Calculated properties

G₀W₀@r2SCAN run on trigonal MoMgBa₂O₆ [P3̄m1, no. 164], start: r²SCAN finished: lowest direct QP gap from one-shot GW starting from r2SCAN = 3.98 eV, energy difference between the lowest direct and fundamental quasiparticle gaps (G₀W₀, r²SCAN starting point) = 0.01 eV [expt.: MoMgBa2O6 (Fm-3m): band gap 2.7 eV (powder, diffuse reflectance)]